With r2SCAN, we obtain for orthorhombic NaLu$_{2}$NbO$_{6}$ (space group Pnnm, No. 58) a heat of formation of -3.26 eV atom⁻¹.
Calculations on trigonal Cs$_{3}$NiCoO$_{5}$ (space group P3m1, No. 156) with r2SCAN yield a ρ of 4.18 g/cc, an energy above the convex hull of competing phases of 69 meV/atom and an atomisation energy per atom of 3.91 eV atom⁻¹.
Calculations on rhombohedral gallium telluride (space group R3m, No. 160) with HSE06 yield a calculated smallest direct band-gap energy E$_{g}$,dir of 1.44 eV. Experiment gives GaTe (P63/mmc) a smallest direct gap of 1.45 eV (film, optical transmission).
Calculations on cubic barium titanium rhenium oxide Ba2TiReO6 (space group Fm-3m) with r2SCAN yield a heat of formation of -2.87 eV atom⁻¹.